Simulation summary

PBE gives rhombohedral Ca₂NBr (R3̄m) a calculated band-gap energy of 2.4 eV.
Experimentally, unstrained PbV2O6 (Pnma) has a band gap of 2.6 eV. HSE06 gives orthorhombic PbV₂O₆ (Pnma) (+1.2% shear deformation between [001] and [010]) a calculated band-gap energy of 3.2 eV.
LDA gives orthorhombic InAl₃As₄ (Amm2) a calculated band-gap energy of 1.0 eV.
Experiment gives unstrained SiC (4H, P63mc) a band gap of 3.2 eV (298 K). PBE0@PBE gives 4H-SiC (under biaxial strain of +1.2% in the (0001) plane) a calculated band-gap energy of 3.8 eV.
AM05 gives hexagonal ThMn₂ (P6₃/mmc) (FM ordering) a calculated band-gap energy of 0.0 eV.
PBEsol predicts that orthorhombic Sn₃SSe₂ (Cmmm) (+3.6% shear deformation between [100] and [001]) has a calculated band-gap energy of 0.0 eV.
PBE gives hexagonal Pt₆TiSi₂ (P6̄) (under biaxial strain of -3% in the (0001) plane) a calculated band-gap energy of 0.0 eV.
r²SCAN gives monoclinic YSc₄GaN₆ (Cm) (under biaxial strain of +1% in the (100) plane) a calculated band-gap energy of 0.9 eV.
HSE06 predicts that monoclinic ZrTi₃O₈ (Cm) (at 5 GPa) has a calculated band-gap energy of 4.5 eV.
PBE predicts that KHF2 (I4/mcm) (+1.5% uniaxial strain along [100], other dimensions held) has a calculated band-gap energy of 7.6 eV.
B3LYP gives AgInBr2 (P-3m1) (+4.5% biaxial strain in the (0001) plane) a calculated band-gap energy of 2.6 eV.
MS2 gives SiSn (P3m1) a calculated band-gap energy of 0.6 eV.